Relaxed structures from a DFT study of interstitial Ar in Sb2Se3 (Pnma)

They can include metastable forms and reference structures, such as a clean host or a free molecule. Learned potentials proposed many of the starting structures, and made any amorphous part.

A periodic cell (ArSb48Se72, charge -2), relaxed in r2SCAN+rVV10:
121
Lattice="0 11.9659 11.609 0 11.9659 -11.609 -12.0115 0 11.609" pbc="T T T"
Sb -0.025 12.49 -9.807
Se -0.972 14.939 -7.209
Se -0.87 10.944 -6.911
Sb -1.861 8.977 -5.225
Sb -1.925 12.95 -5.226
Sb -6.32 10.938 -3.903
Se -2.632 6.86 -3.411
Se -2.653 10.968 -3.373
Se -2.638 15.061 -3.405
Se -8.479 10.96 -2.328
Sb -0.4 6.982 -2.013
Sb -0.407 10.953 -1.954
Sb -0.374 14.975 -2.035
Sb -0.259 18.998 -1.854
Sb -0.286 3.024 -1.844
Se -5.3 12.938 -1.584
Se -5.353 8.978 -1.499
Se -5.354 16.969 -1.532
Se -1.532 21.062 -0.652
Se -1.611 4.917 -0.575
Se -1.553 8.95 -0.562
Se -1.496 13.011 -0.583
Se -1.521 17.058 -0.586
Sb -7.748 9.013 -0.475
Sb -7.673 12.948 -0.484
Sb -4.178 14.977 0.181
Sb -4.318 6.959 0.403
Sb -4.207 10.925 0.404
Se -10.349 11.053 0.369
Sb -4.261 18.946 0.412
Se -6.512 14.93 1.286
Se -6.604 10.985 1.448
Se -6.702 6.989 1.468
Se -6.61 18.902 1.549
Se -3.332 12.949 2.147
Se -3.56 4.986 2.25
Se -3.529 8.945 2.235
Se -3.376 16.919 2.152
Se -3.471 20.959 2.237
Se -9.688 9.121 3.548
Se -9.926 12.77 3.568
Se -9.765 17.039 3.602
Sb -5.735 5.007 3.81
Sb -5.693 8.98 3.826
Sb -5.369 12.862 3.768
Sb -5.44 16.991 3.768
Sb -5.665 20.926 3.785
Ar -7.713 14.846 4.127
Se -0.643 11.014 4.326
Se -0.663 15.013 4.328
Se -0.78 7.03 4.408
Se -0.781 19.043 4.398
Se -4.501 22.947 5.144
Se -4.54 3.022 5.163
Se -4.525 6.987 5.171
Se -4.392 10.876 5.205
Se -4.376 14.916 5.195
Se -4.394 18.97 5.162
Sb -10.366 7.079 5.289
Sb -10.365 18.974 5.344
Sb -10.357 10.956 5.411
Sb -10.627 14.958 5.379
Sb -1.887 5.041 6.334
Sb -1.783 8.975 6.289
Sb -1.757 13.076 6.287
Sb -1.768 16.989 6.316
Se -7.54 0.999 6.432
Se -7.577 4.999 6.442
Se -7.573 8.981 6.419
Se -7.511 20.9 6.39
Se -7.57 12.854 6.513
Se -7.53 16.991 6.465
Se -11.377 5.026 7.327
Se -11.474 16.958 7.315
Se -11.521 8.908 7.525
Se -11.545 13.028 7.456
Sb -6.333 3.01 7.752
Sb -6.412 6.999 7.798
Sb -6.415 14.923 7.815
Sb -6.326 18.915 7.801
Sb -6.404 10.93 7.852
Se -2.535 7.077 8.148
Se -2.593 11.051 8.065
Se -2.503 14.965 8.123
Se -8.509 2.986 9.339
Se -8.517 18.975 9.328
Se -8.575 6.977 9.367
Se -8.566 10.91 9.416
Se -8.601 14.945 9.353
Sb -0.361 11.041 9.454
Se -5.434 12.958 10.123
Se -5.426 16.943 10.103
Se -5.404 8.945 10.166
Se -1.588 12.951 10.942
Sb -7.8 4.875 11.19
Sb -7.795 8.903 11.195
Sb -7.805 12.976 11.187
Sb -7.86 17.013 11.159
Sb -4.329 14.988 12.042
Sb -4.288 10.979 12.082
Se -10.428 18.846 12.092
Se -10.426 3.232 12.168
Se -10.522 7.049 12.257
Se -10.501 10.985 12.29
Se -10.482 14.973 12.281
Se -6.669 10.97 13.145
Se -6.71 14.961 13.123
Sb -11.793 5.013 13.42
Sb -11.685 17.046 13.446
Sb -11.926 21.447 13.368
Sb -11.703 9.018 13.621
Sb -11.673 13 13.655
Se -3.523 12.988 13.859
Se -9.526 8.974 15.193
Se -9.493 13.014 15.199
Se -9.535 17.086 15.16
Sb -5.718 12.977 15.395
Sb -10.3 11.011 17.014
Sb -10.297 15.075 16.959
Se -11.356 13.016 18.913
Se -11.411 9.063 18.964

A periodic cell (ArSb48Se72, charge +1, atomic moments summing to 0.5 μB), relaxed in r2SCAN+rVV10:
121
Lattice="0 11.9659 11.609 0 11.9659 -11.609 -12.0115 0 11.609" pbc="T T T"
Se -0.663 15.028 -7.375
Se -0.593 10.972 -7.329
Sb -1.754 13.106 -5.363
Sb -1.812 9.078 -5.253
Sb -6.321 10.98 -3.839
Se -2.503 15.02 -3.56
Se -2.468 7.178 -3.508
Se -2.524 11.112 -3.522
Sb -0.269 3.408 -2.169
Se -8.498 10.985 -2.249
Sb -0.339 11.147 -1.953
Sb -0.328 15.035 -1.962
Sb -0.306 18.926 -2.037
Sb -0.236 7.319 -1.929
Se -5.335 9.005 -1.475
Se -5.259 12.996 -1.538
Se -5.267 17.01 -1.526
Se -1.456 5.363 -0.736
Se -1.465 20.881 -0.651
Se -1.539 9.198 -0.59
Se -1.543 13.087 -0.602
Se -1.525 16.986 -0.632
Sb -7.616 12.936 -0.507
Sb -7.724 9.002 -0.429
Se -1.099 2.432 0.251
Sb -4.265 6.996 0.437
Sb -4.235 10.987 0.472
Sb -4.202 15.002 0.49
Sb -4.241 19.029 0.482
Se -10.438 10.969 0.69
Se -6.631 7.019 1.517
Se -6.619 11.002 1.513
Se -6.569 14.994 1.527
Se -3.464 4.998 2.266
Se -3.46 8.999 2.265
Se -3.428 13.001 2.282
Se -3.444 17.015 2.278
Se -3.484 20.996 2.299
Sb -11.804 12.699 2.368
Se -9.475 9.01 3.527
Se -9.466 13.038 3.526
Se -9.604 17.126 3.482
Sb -5.654 5.038 3.829
Sb -5.624 9.037 3.838
Sb -5.599 13.014 3.844
Sb -5.623 16.976 3.839
Sb -5.669 20.961 3.86
Se -0.674 7.129 4.381
Se -0.666 11.084 4.415
Se -0.658 15.068 4.412
Se -0.67 19.018 4.368
Se -4.507 3.019 5.187
Se -4.457 7.026 5.191
Se -4.443 11.007 5.224
Se -4.439 15 5.224
Se -4.457 18.975 5.218
Se -4.517 22.984 5.193
Sb -10.222 7.092 5.287
Sb -10.276 15.08 5.263
Sb -10.235 11.017 5.445
Sb -10.268 19.055 5.387
Sb -1.763 5.099 6.243
Sb -1.709 17.126 6.193
Sb -1.759 9.067 6.285
Se -7.521 5.041 6.426
Se -7.542 9.026 6.427
Se -7.56 12.994 6.438
Sb -1.741 13.046 6.383
Se -7.559 16.982 6.431
Se -7.537 20.96 6.442
Se -7.552 1.028 6.488
Se -11.354 9.148 7.225
Se -11.341 13.058 7.215
Se -11.373 16.997 7.248
Se -11.368 5.17 7.32
Sb -6.324 3.042 7.78
Sb -6.342 7.037 7.772
Sb -6.383 11.019 7.829
Sb -6.406 14.984 7.809
Sb -6.358 18.956 7.803
Se -2.526 7.013 8.08
Se -2.478 11.025 8.143
Se -2.514 15.047 8.201
Se -8.482 3.025 9.348
Se -8.516 7.003 9.345
Se -8.564 10.992 9.378
Se -8.562 15.013 9.382
Se -8.524 18.994 9.369
Sb -0.251 10.906 9.655
Se -5.386 9.015 10.14
Se -5.423 12.971 10.15
Se -5.357 16.981 10.123
Sb -7.628 5.055 11.104
Sb -7.772 8.99 11.185
Sb -7.799 13.004 11.193
Sb -7.73 16.995 11.192
Se -1.851 12.215 11.348
Sb -4.302 14.968 12.134
Sb -4.47 10.995 12.162
Se -10.424 18.922 12.21
Ar -9.888 2.989 12.346
Se -10.487 7.196 12.256
Se -10.488 11.135 12.276
Se -10.479 15.027 12.27
Se -6.627 7.014 13.116
Se -6.857 10.985 13.22
Se -6.717 15.001 13.16
Sb -11.629 20.916 13.482
Sb -11.875 5.362 13.629
Sb -11.665 9.159 13.616
Sb -11.687 13.084 13.645
Sb -11.662 17.008 13.614
Se -3.618 12.976 13.947
Se -9.509 9.111 15.213
Se -9.528 13.07 15.237
Se -9.486 17.012 15.177
Sb -5.791 13.013 15.488
Sb -10.281 11.078 17.042
Sb -10.27 15.055 17.044
Se -11.377 9.044 18.963
Se -11.354 13.086 19.011

A periodic cell (ArSb48Se72, charge +2), relaxed in r2SCAN+rVV10:
121
Lattice="0 11.9659 11.609 0 11.9659 -11.609 -12.0115 0 11.609" pbc="T T T"
Se -0.614 14.976 -7.408
Se -0.617 10.911 -7.327
Sb -1.808 8.972 -5.276
Sb -1.772 12.996 -5.335
Sb -6.358 10.964 -3.851
Se -2.486 14.984 -3.559
Se -2.44 7.115 -3.498
Se -2.521 11.053 -3.542
Se -8.524 10.972 -2.257
Sb -0.244 3.404 -2.217
Sb -0.329 11.101 -1.957
Sb -0.295 18.846 -2.011
Sb -0.224 7.281 -1.867
Sb -0.271 14.983 -1.946
Se -5.279 16.986 -1.555
Se -5.353 8.989 -1.499
Se -5.313 12.974 -1.543
Se -1.4 5.29 -0.716
Se -1.531 16.928 -0.654
Se -1.505 20.787 -0.671
Se -1.552 9.179 -0.59
Se -1.549 13.059 -0.646
Sb -7.67 12.939 -0.508
Sb -7.738 8.979 -0.443
Se -1.067 2.298 0.123
Sb -4.259 6.987 0.401
Sb -4.256 10.97 0.444
Sb -4.225 14.979 0.477
Sb -4.268 18.989 0.455
Se -10.571 10.937 0.619
Se -6.631 6.983 1.467
Se -6.632 10.991 1.486
Se -6.592 14.977 1.505
Se -3.456 4.978 2.217
Se -3.468 8.979 2.232
Se -3.433 12.974 2.251
Se -3.442 16.988 2.251
Se -3.492 20.968 2.272
Sb -11.865 12.709 2.426
Se -9.497 8.99 3.477
Se -9.496 12.992 3.459
Se -9.449 17.017 3.513
Sb -5.632 5.016 3.808
Sb -5.633 9.01 3.803
Sb -5.602 13.001 3.812
Sb -5.608 16.964 3.833
Sb -5.673 20.947 3.846
Se -0.574 7.047 4.174
Se -0.67 18.974 4.331
Se -0.657 11.077 4.38
Se -0.664 15.023 4.416
Se -4.49 3.005 5.167
Se -4.457 7.008 5.165
Se -4.454 10.981 5.179
Se -4.433 14.978 5.2
Se -4.446 18.968 5.199
Se -4.513 22.965 5.177
Sb -10.224 7.041 5.257
Sb -10.244 14.988 5.3
Sb -10.24 10.925 5.418
Sb -10.2 19.085 5.389
Sb -1.718 17.078 6.187
Sb -1.786 4.987 6.305
Sb -1.794 9.082 6.3
Sb -1.717 13.037 6.306
Se -7.563 1.002 6.441
Se -7.538 5.009 6.39
Se -7.561 9 6.385
Se -7.559 12.967 6.388
Se -7.545 16.96 6.407
Se -7.546 20.918 6.414
Se -11.345 9.093 7.195
Se -11.348 13.001 7.206
Se -11.352 16.963 7.187
Se -11.349 5.165 7.262
Sb -6.363 7.013 7.731
Sb -6.352 3.01 7.75
Sb -6.392 10.991 7.788
Sb -6.406 14.943 7.785
Sb -6.355 18.927 7.79
Se -2.503 6.97 8.047
Se -2.464 10.909 8.072
Se -2.485 15.027 8.142
Se -8.505 3.018 9.328
Se -8.539 6.981 9.313
Se -8.579 10.968 9.332
Se -8.577 14.986 9.338
Se -8.525 18.97 9.349
Sb -0.212 10.803 9.748
Se -5.403 8.988 10.108
Se -5.442 12.955 10.101
Se -5.367 16.959 10.092
Se -1.999 12.273 10.966
Sb -7.637 5.05 11.077
Sb -7.792 8.968 11.138
Sb -7.813 12.98 11.142
Sb -7.738 16.963 11.163
Sb -4.317 14.953 12.078
Sb -4.482 10.947 12.16
Se -10.478 11.138 12.226
Se -10.478 14.998 12.224
Se -10.445 18.888 12.19
Ar -10.006 3.131 12.316
Se -10.516 7.182 12.31
Se -6.648 6.999 13.094
Se -6.713 14.969 13.118
Se -6.86 10.965 13.203
Sb -11.672 20.866 13.489
Sb -11.656 9.191 13.617
Sb -11.686 13.061 13.617
Sb -11.665 16.971 13.584
Sb -11.754 5.356 13.936
Se -3.581 12.948 13.891
Se -9.486 9.115 15.185
Se -9.529 13.063 15.2
Se -9.502 16.965 15.152
Sb -5.746 12.989 15.445
Sb -10.264 11.089 17.008
Sb -10.265 15.022 17.049
Se -11.355 8.939 18.818
Se -11.356 13.036 18.984

A periodic cell (ArSb24Se36, charge +2), relaxed in r2SCAN+rVV10 with forces of up to 0.10 eV/Å left:
61
Lattice="0 0 -11.609 0 -11.9659 0 -12.0115 0 0" pbc="T T T"
Sb -4.327 -8.973 -11.253
Sb -4.444 -4.986 -11.202
Se -10.443 -8.985 -11.075
Sb -4.525 -0.987 -11.076
Se -10.366 -5.054 -11.047
Se -10.508 -0.996 -10.95
Se -6.7 -8.971 -10.196
Se -6.834 -5.036 -10.137
Se -6.906 -0.985 -10.016
Sb -11.696 -6.994 -9.933
Sb -11.726 -10.915 -9.603
Sb -11.64 -3.123 -9.561
Se -3.47 -6.98 -9.462
Se -3.497 -10.966 -9.433
Se -3.606 -3.002 -9.412
Se -9.52 -10.919 -8.158
Se -9.611 -6.949 -8.138
Se -9.452 -2.999 -8.122
Sb -5.682 -10.947 -7.834
Sb -5.604 -6.96 -7.841
Sb -5.766 -2.98 -7.825
Se -0.583 -0.987 -7.511
Se -0.649 -8.903 -7.413
Se -0.667 -4.92 -7.345
Se -4.469 -8.951 -6.459
Se -4.498 -4.944 -6.466
Se -4.56 -0.996 -6.517
Sb -10.196 -8.933 -6.332
Sb -10.197 -4.971 -6.283
Sb -10.246 -0.961 -6.312
Sb -1.665 -10.707 -5.792
Sb -1.633 -3.099 -5.659
Sb -1.84 -6.923 -5.378
Se -7.621 -10.998 -5.302
Se -7.566 -7.022 -5.266
Se -7.63 -3.079 -5.26
Se -11.42 -10.991 -4.533
Se -11.374 -6.95 -4.491
Se -11.378 -2.917 -4.424
Sb -6.415 -5.04 -3.856
Sb -6.521 -1.045 -3.941
Sb -6.439 -9.018 -3.849
Se -2.411 -8.952 -3.709
Se -2.443 -4.907 -3.662
Ar -3.161 -0.471 -3.582
Se -8.63 -9.011 -2.348
Se -8.606 -5.02 -2.33
Se -8.638 -1.018 -2.322
Sb -0.179 -8.927 -2.172
Sb -0.187 -5.091 -2.218
Sb -11.823 -0.643 -1.653
Se -5.47 -10.978 -1.551
Se -5.425 -7.015 -1.622
Se -5.458 -2.986 -1.554
Se -2.018 -1.83 -0.977
Se -1.445 -10.755 -0.777
Se -1.425 -7.041 -0.85
Sb -7.827 -10.979 -0.502
Sb -7.794 -7.028 -0.505
Sb -7.818 -3.071 -0.505
Se -1.536 -3.971 -0.241

A periodic cell (ArSb24Se36, charge +2), relaxed in r2SCAN+rVV10:
61
Lattice="0 0 -11.609 0 -11.9659 0 -12.0115 0 0" pbc="T T T"
Sb -4.227 -0.869 -11.301
Sb -4.069 -8.799 -11.236
Sb -4.207 -4.821 -11.219
Se -10.544 -9.142 -10.988
Se -10.494 -1.076 -11.035
Se -10.496 -5.096 -10.901
Se -6.448 -8.746 -10.303
Sb -0.048 -11.085 -10.151
Se -6.556 -0.851 -10.17
Se -6.586 -4.854 -10.133
Sb -11.745 -7.101 -9.58
Sb -11.689 -3.06 -9.585
Se -3.309 -10.796 -9.488
Se -3.379 -6.844 -9.398
Se -3.38 -2.859 -9.449
Ar -8.392 -10.377 -8.63
Se -9.548 -7.2 -8.079
Se -9.461 -3.146 -8.013
Sb -5.576 -6.81 -7.859
Sb -5.547 -2.842 -7.907
Sb -5.356 -10.844 -7.789
Se -10.707 -11.629 -7.709
Se -0.613 -5.104 -7.338
Se -0.86 -9.025 -7.199
Se -0.573 -1.015 -7.21
Se -4.427 -4.813 -6.482
Se -4.289 -0.883 -6.48
Se -4.406 -8.776 -6.403
Sb -10.208 -5.294 -6.374
Sb -10.54 -9.195 -6.072
Sb -9.952 -1.604 -5.848
Sb -1.807 -7.088 -5.434
Sb -1.846 -11.085 -5.259
Se -7.515 -10.91 -5.303
Se -7.47 -2.843 -5.282
Se -7.521 -6.895 -5.243
Sb -1.706 -3.196 -5.194
Se -11.381 -7.131 -4.37
Se -11.449 -11.061 -4.193
Se -11.294 -3.286 -4.175
Sb -6.383 -8.912 -3.914
Sb -6.337 -0.851 -3.866
Sb -6.38 -4.973 -3.779
Se -2.534 -8.996 -3.529
Se -2.443 -5.04 -3.467
Se -2.487 -1.18 -3.5
Se -8.543 -8.861 -2.303
Se -8.545 -4.826 -2.266
Se -8.495 -0.869 -2.283
Sb -0.268 -8.985 -2.135
Sb -0.239 -1.16 -2.029
Sb -0.254 -5.055 -1.79
Se -5.353 -6.795 -1.678
Se -5.291 -10.83 -1.613
Se -5.321 -2.868 -1.532
Se -1.55 -11.046 -0.893
Se -1.528 -7.024 -0.65
Se -1.479 -3.046 -0.557
Sb -7.653 -10.799 -0.528
Sb -7.683 -6.857 -0.509
Sb -7.691 -2.834 -0.453

A periodic cell (ArSb24Se36, charge -2), relaxed in r2SCAN+rVV10:
61
Lattice="0 0 -11.609 0 -11.9659 0 -12.0115 0 0" pbc="T T T"
Se -10.175 -4.788 -11.284
Sb -4.471 -8.993 -11.227
Sb -4.276 -4.931 -11.154
Sb -4.324 -0.943 -11.238
Se -10.326 -9.177 -11.136
Se -10.248 -1.051 -11.023
Se -6.712 -4.912 -10.22
Se -6.723 -1.031 -10.208
Se -6.81 -8.964 -10.138
Ar -1.5 -8.881 -9.934
Sb -11.434 -11.131 -9.807
Sb -11.583 -6.415 -9.832
Sb -11.777 -3.39 -9.704
Se -3.659 -11.038 -9.405
Se -3.688 -6.85 -9.384
Se -3.491 -2.955 -9.385
Se -9.442 -10.962 -7.965
Se -9.553 -6.913 -8.009
Se -9.586 -3.172 -8.001
Sb -5.768 -10.935 -7.765
Sb -5.82 -6.898 -7.788
Sb -5.666 -2.915 -7.804
Se -0.667 -1.006 -7.255
Se -0.632 -8.95 -6.996
Se -0.728 -5.088 -6.972
Se -4.489 -8.9 -6.571
Se -4.5 -4.929 -6.479
Se -4.467 -0.923 -6.455
Sb -10.301 -1.106 -6.265
Sb -10.228 -9.051 -6.151
Sb -10.258 -5.057 -6.148
Sb -1.709 -10.961 -5.26
Sb -1.756 -2.966 -5.326
Se -7.485 -10.97 -5.188
Se -7.488 -7.028 -5.189
Sb -1.761 -7.031 -5.206
Se -7.495 -2.997 -5.209
Se -11.303 -11.012 -4.255
Se -11.372 -2.958 -4.287
Se -11.41 -7.036 -4.069
Sb -6.295 -4.998 -3.891
Sb -6.283 -9.015 -3.793
Sb -6.321 -1.006 -3.803
Se -2.548 -4.912 -3.482
Se -2.519 -9.069 -3.38
Se -2.437 -1.003 -3.432
Se -8.5 -4.988 -2.394
Se -8.564 -0.968 -2.371
Se -8.521 -8.967 -2.349
Sb -0.316 -4.931 -2.072
Sb -0.268 -9.007 -1.89
Sb -0.245 -1.033 -1.87
Se -5.334 -2.971 -1.644
Se -5.4 -10.948 -1.535
Se -5.378 -6.968 -1.543
Se -1.45 -6.831 -0.65
Sb -7.795 -6.956 -0.558
Sb -7.703 -2.97 -0.554
Se -1.465 -11.111 -0.529
Sb -7.976 -10.982 -0.476
Se -1.481 -3.01 -0.528

A periodic cell (ArSb48Se72, charge -2), relaxed in r2SCAN+rVV10:
121
Lattice="0 11.9659 11.609 0 11.9659 -11.609 -12.0115 0 11.609" pbc="T T T"
Se -0.656 14.896 -7.25
Se -0.739 10.865 -7.226
Sb -1.806 8.884 -5.268
Sb -1.765 12.889 -5.311
Sb -6.294 10.953 -3.832
Se -2.554 10.973 -3.471
Se -2.5 14.945 -3.51
Se -2.593 6.97 -3.385
Se -8.5 10.938 -2.317
Sb -0.329 18.938 -2.143
Sb -0.355 10.916 -2.003
Sb -0.351 2.944 -1.943
Sb -0.381 6.956 -1.912
Sb -0.273 14.89 -1.884
Se -5.297 8.935 -1.58
Se -5.396 12.966 -1.494
Se -5.439 16.932 -1.485
Se -1.462 17.051 -0.696
Se -1.526 4.928 -0.552
Se -1.514 12.892 -0.621
Se -1.504 20.831 -0.591
Sb -7.673 8.932 -0.518
Se -1.512 9 -0.52
Sb -7.873 12.863 -0.464
Sb -4.213 6.978 0.445
Sb -4.297 10.958 0.427
Sb -4.467 14.933 0.403
Se -10.366 11.164 0.472
Sb -4.315 18.97 0.468
Se -6.623 6.965 1.437
Se -6.719 10.913 1.419
Se -6.789 14.948 1.522
Ar -1.481 15.037 1.672
Sb -11.643 12.892 1.88
Se -3.649 12.862 2.23
Se -3.667 17.066 2.23
Se -3.477 20.937 2.231
Se -3.496 4.978 2.251
Se -3.511 8.974 2.26
Se -9.619 8.802 3.617
Se -9.513 12.846 3.587
Se -9.49 16.884 3.598
Sb -5.665 4.986 3.829
Sb -5.682 8.969 3.837
Sb -5.759 12.935 3.848
Sb -5.77 16.973 3.833
Sb -5.647 20.959 3.796
Se -0.611 6.948 4.327
Se -0.606 10.991 4.353
Se -0.654 14.979 4.623
Se -0.74 18.821 4.678
Se -4.465 14.952 5.056
Se -4.467 3.004 5.175
Se -4.479 6.984 5.174
Se -4.499 10.955 5.185
Se -4.479 18.939 5.159
Se -4.453 22.948 5.155
Sb -10.356 10.867 5.358
Sb -10.272 14.853 5.362
Sb -10.267 18.906 5.413
Sb -10.26 6.936 5.485
Sb -1.739 4.892 6.281
Sb -1.736 9.036 6.255
Se -7.495 0.975 6.435
Se -7.528 4.963 6.422
Se -7.547 8.955 6.431
Se -7.513 12.968 6.429
Sb -1.726 12.964 6.351
Se -7.491 16.903 6.432
Sb -1.784 16.905 6.418
Se -7.482 20.927 6.429
Se -11.381 12.899 7.324
Se -11.362 16.914 7.321
Se -11.445 8.953 7.426
Se -11.434 4.905 7.567
Sb -6.261 18.913 7.738
Sb -6.371 2.972 7.843
Sb -6.381 6.967 7.779
Sb -6.362 10.947 7.826
Sb -6.262 14.911 7.768
Se -2.531 6.985 8.017
Se -2.482 10.89 8.133
Se -2.57 14.813 8.222
Se -8.594 2.98 9.328
Se -8.565 6.974 9.337
Se -8.571 10.995 9.308
Se -8.442 14.948 9.299
Se -8.452 18.899 9.251
Sb -0.271 10.921 9.789
Se -5.387 9.008 10.053
Se -5.328 12.957 10.073
Se -5.305 16.935 10.094
Sb -7.838 4.974 11.145
Sb -7.753 9.001 11.128
Se -1.543 12.847 11.085
Sb -7.783 13.018 11.134
Sb -7.703 16.95 11.107
Se -10.189 19.146 11.93
Sb -4.276 11 12.03
Se -10.3 14.669 12.031
Sb -4.264 14.941 12.02
Se -10.334 10.773 12.235
Se -10.479 2.995 12.287
Se -10.482 6.923 12.303
Se -6.732 7.022 13.065
Se -6.648 10.95 13.107
Se -6.652 14.953 13.064
Sb -11.621 17.585 13.42
Sb -11.396 12.822 13.452
Sb -11.777 20.555 13.476
Sb -11.677 4.953 13.673
Sb -11.645 8.914 13.662
Se -3.489 12.956 13.848
Se -9.464 8.943 15.22
Se -9.406 13.015 15.245
Se -9.575 17.057 15.216
Sb -5.654 12.974 15.426
Sb -10.244 10.95 17.006
Sb -10.255 14.951 17.081
Se -11.339 8.972 18.876
Se -11.325 12.929 18.98

A periodic cell (ArSb24Se36, charge -2), relaxed in r2SCAN+rVV10 with forces of up to 0.12 eV/Å left:
61
Lattice="0 0 -11.609 0 -11.9659 0 -12.0115 0 0" pbc="T T T"
Sb -4.322 -4.967 -11.165
Sb -4.263 -0.974 -11.154
Sb -4.087 -8.914 -11.13
Se -10.387 -9.007 -11.048
Se -10.427 -1.047 -10.879
Se -10.431 -5.022 -10.812
Se -6.586 -9.019 -10.021
Se -6.665 -5.024 -10.019
Se -6.611 -0.973 -9.968
Sb -11.719 -10.948 -9.752
Sb -11.74 -7.099 -9.631
Sb -11.773 -3.022 -9.411
Se -3.41 -10.982 -9.287
Se -3.514 -6.974 -9.287
Se -3.451 -3.006 -9.301
Se -9.484 -10.962 -8.142
Se -9.472 -6.974 -8.147
Se -9.483 -2.982 -8.093
Sb -5.689 -10.88 -7.938
Sb -5.827 -7.084 -7.927
Sb -5.7 -2.948 -7.905
Se -0.644 -5.011 -7.475
Se -0.575 -0.929 -7.507
Se -0.597 -8.985 -7.411
Se -4.492 -5.071 -6.538
Se -4.517 -8.94 -6.44
Se -4.529 -0.977 -6.44
Sb -10.057 -8.887 -6.253
Sb -10.335 -4.97 -6.262
Sb -10.265 -0.906 -6.321
Sb -1.576 -7.252 -5.731
Sb -2.042 -2.624 -5.438
Sb -1.656 -10.908 -5.272
Se -7.693 -7.259 -5.321
Se -7.542 -11.115 -5.205
Se -7.516 -3.078 -5.147
Se -11.215 -10.92 -4.456
Se -11.319 -7.002 -4.494
Se -11.572 -3.101 -4.513
Sb -5.919 -4.993 -4.281
Sb -6.359 -9.076 -4.042
Sb -6.043 -1.153 -4.02
Se -3.994 -3.251 -3.663
Se -2.43 -8.998 -3.632
Se -2.218 -0.783 -3.541
Ar -2.308 -5.721 -3.043
Se -8.485 -9.013 -2.278
Se -8.467 -1.05 -2.254
Se -8.48 -4.989 -2.222
Sb -0.325 -9.011 -1.727
Sb -11.36 -4.425 -1.63
Sb -11.747 -1.457 -1.604
Se -5.266 -10.999 -1.472
Se -5.302 -6.989 -1.427
Se -5.549 -2.967 -1.197
Se -1.444 -11.056 -0.59
Sb -7.693 -11.018 -0.56
Se -1.53 -3.039 -0.558
Sb -7.726 -7.015 -0.501
Sb -7.998 -3.017 -0.407
Se -1.602 -7.293 -0.321

A periodic cell (ArSb24Se36, charge -2), relaxed in r2SCAN+rVV10:
61
Lattice="0 0 -11.609 0 -11.9659 0 -12.0115 0 0" pbc="T T T"
Se -10.377 -8.91 -11.167
Sb -4.218 -9.006 -11.097
Se -10.421 -5.074 -11.108
Sb -4.22 -4.921 -11.07
Se -10.577 -1.114 -10.911
Ar -6.068 -1.103 -10.775
Sb -2.886 -1.057 -10.829
Se -6.706 -9.057 -10.276
Se -6.694 -4.931 -10.247
Sb -0.542 -11.55 -9.887
Sb -11.661 -7.104 -9.929
Sb -11.805 -3.193 -9.875
Se -3.498 -6.978 -9.414
Se -3.579 -10.843 -9.238
Se -3.34 -3.13 -9.193
Se -9.77 -10.724 -8.169
Se -7.622 -0.984 -8.15
Se -9.549 -7.006 -8.12
Se -9.7 -3.217 -8.117
Sb -5.645 -6.978 -7.488
Sb -6.049 -10.971 -7.428
Sb -5.905 -2.861 -7.446
Se -0.64 -1.055 -7.294
Se -0.786 -8.894 -7.205
Se -0.771 -5.082 -7.206
Sb -10.095 -0.882 -6.545
Sb -10.321 -8.964 -6.365
Sb -10.343 -5.083 -6.357
Se -4.445 -0.878 -6.426
Se -4.303 -8.815 -6.258
Se -4.342 -5.116 -6.268
Sb -1.694 -10.967 -5.391
Sb -1.744 -3.058 -5.389
Sb -1.877 -7.069 -5.34
Se -7.524 -7.06 -5.23
Se -7.497 -3.123 -5.234
Se -7.513 -10.9 -5.142
Se -11.32 -11.017 -4.366
Se -11.393 -3.003 -4.303
Se -11.43 -6.977 -4.16
Sb -6.22 -5.074 -3.852
Sb -6.133 -8.931 -3.819
Sb -6.297 -1.027 -3.717
Se -2.494 -1.011 -3.567
Se -2.436 -9.079 -3.485
Se -2.553 -4.943 -3.501
Se -8.652 -1.019 -2.495
Se -8.506 -8.944 -2.425
Se -8.59 -5.087 -2.445
Sb -0.238 -5.083 -2.268
Sb -0.254 -1.048 -2.197
Sb -0.122 -8.887 -2.064
Se -5.42 -11.041 -1.762
Se -5.445 -3.055 -1.782
Se -5.34 -6.991 -1.582
Sb -7.826 -10.898 -0.805
Se -1.461 -10.903 -0.793
Sb -7.837 -3.244 -0.771
Se -1.461 -6.999 -0.718
Se -1.435 -2.992 -0.74
Sb -7.69 -7.112 -0.399
